Computed values

When mercury copper arsenide (HgCuAs) (P4/nmm, No. 129) (under 3 GPa pressure) is calculated with PBEsol, the atomic volume is 17 Å3/atom. When Li2NbBiSe6 (R-3) is calculated with PBEsol, the atomic volume is 22 Å3/atom. When intermetallic CoAgAl2 (P4/mmm, No. 123) (AFM stacking of FM (110) layers) is calculated with PBEsol, the atomic volume is 14 Å3/atom. When 4H-silicon carbide is calculated with PBE, the atomic volume is 11 Å3/atom. Measurements on SiC (R3m) find a volume of 10.33 Å³/atom (diffraction). We ran MACE-MPA-0 (machine-learned potential) on InGaN2 (Cm) (-2.25% biaxial strain in the (010) plane) and found that its atomic volume is 13 Å3/atom. We ran PBE on intermetallic TaNbMo2 (Pmmm, No. 47) and found that its atomic volume is 17 Å3/atom. We ran PBEsol on Cd2Hg2S3Se (P3m1, No. 156) and found that its atomic volume is 26 Å3/atom. When intermetallic Ru2PtNiAl4 (R-3m, No. 166) is calculated with PBE, the atomic volume is 13 Å3/atom. When barium zirconium titanium oxide (Ba3ZrTi2O9) (Pmm2, No. 25) is calculated with SevenNet-0 (machine-learned potential), the atomic volume is 14 Å3/atom. We ran CHGNet 0.3.0 (machine-learned potential) on cadmium cobalt oxide (CdCo3O4) (Pm, No. 6) (remark: not the ground state) and found that its atomic volume is 13 Å3/atom. We ran MACE-MPA-0 (machine-learned potential) on B5AlN5P (P3m1, No. 156) and found that its atomic volume is 8 Å3/atom. When intermetallic Ru3Ga (Fm-3m, No. 225) is calculated with PBEsol, the atomic volume is 14 Å3/atom. When LiBGeO4 (I-4, No. 82) is calculated with MACE-MPA-0+D3(BJ) (machine-learned potential), the atomic volume is 10 Å3/atom. Experimentally, it has a volume of 9.99 Å³/atom (diffraction). When gallium aluminum tungsten oxide (GaAlWO6) (P-421m, No. 113) (ε_biax = +1% in the (001) plane) is calculated with SevenNet-0+D3(BJ) (machine-learned potential), the atomic volume is 10 Å3/atom. When yttrium aluminum nitride (Y2AlN3) (P-3m1, No. 164) (under 10 GPa pressure) is calculated with PET-OMat-S (machine-learned potential), the atomic volume is 12 Å3/atom. When CdZn4S4Se (R3m) (-2.4% uniaxial strain along [11-20]) is calculated with MACE-MPA-0 (machine-learned potential), the atomic volume is 22 Å3/atom. We ran PBEsol on Ga2PSb (R3m, No. 160) and found that its atomic volume is 24 Å3/atom. We ran PBEsol on niobium indium carbide (Nb4InC3) (P63/mmc, No. 194) and found that its atomic volume is 13 Å3/atom. We ran PBE on NaLaTi2O6 (sodium lanthanum titanate) (I-42m, No. 121) (ε_biax = -2.4% in the (100) plane) and found that its atomic volume is 11 Å3/atom. When cadmium zinc oxide (CdZnO2) (Cm, No. 8) is calculated with MACE-MPA-0 (machine-learned potential), the atomic volume is 15 Å3/atom. We ran GFN1-xTB (tight binding) on β-Sn (I41/amd) and found that its atomic volume is 22 Å3/atom. Experiment gives Sn (I41/amd) a volume of 27.06 Å³/atom (298 K, diffraction). When rhodium silver boride (Rh3AgB4) (Pmm2, No. 25) (uniaxial strain ∥ [001]: +1.5%) is calculated with PET-OMAD-S (machine-learned potential) (remark: doubtful: it relaxed to a cell whose proportions differ from the given one's by over 8%), the atomic volume is 10 Å3/atom. When scandium indium gallium nitride (Sc2InGa2N5) (Immm, No. 71) (under 6 GPa pressure) is calculated with MACE-MPA-0 (machine-learned potential), the atomic volume is 11 Å3/atom. We ran PBEsol on Hg2SSe (P-4m2) (+0.5% uniaxial strain along [001]) and found that its atomic volume is 27 Å3/atom. We ran PBE on Al4SbP3 (P-43m, No. 215) (uniaxial strain ∥ [001]: +2%) and found that its atomic volume is 23 Å3/atom. When In2Al2NAs3 (R3m, No. 160) is calculated with GFN1-xTB (tight binding), the atomic volume is 22 Å3/atom. When barium titanium tin oxide (Ba2TiSnO6) (Fm-3m, No. 225) is calculated with PBEsol, the atomic volume is 13 Å3/atom. We ran PBE+U on magnesium mercury vanadium oxide (MgHgV3O8) (P63mc, No. 186) and found that its atomic volume is 12 Å3/atom. We ran EAM (force field) on intermetallic W5Mo2 (C2/m, No. 12) (ε_biax = -0.8% in the (010) plane) and found that its atomic volume is 16 Å3/atom. When Na2AgSn (P63/mmc) (+2.25% uniaxial strain along [0001]) is calculated with PET-MAD-S 1.6 (machine-learned potential), the atomic volume is 26 Å3/atom. When PbSiGe2 (R3m, No. 160) is calculated with PBE, the atomic volume is 27 Å3/atom. When hafnium zirconium niobium nitride (HfZrNbN3) (P-3m1, No. 164) is calculated with PET-OMat-S (machine-learned potential), the atomic volume is 12 Å3/atom.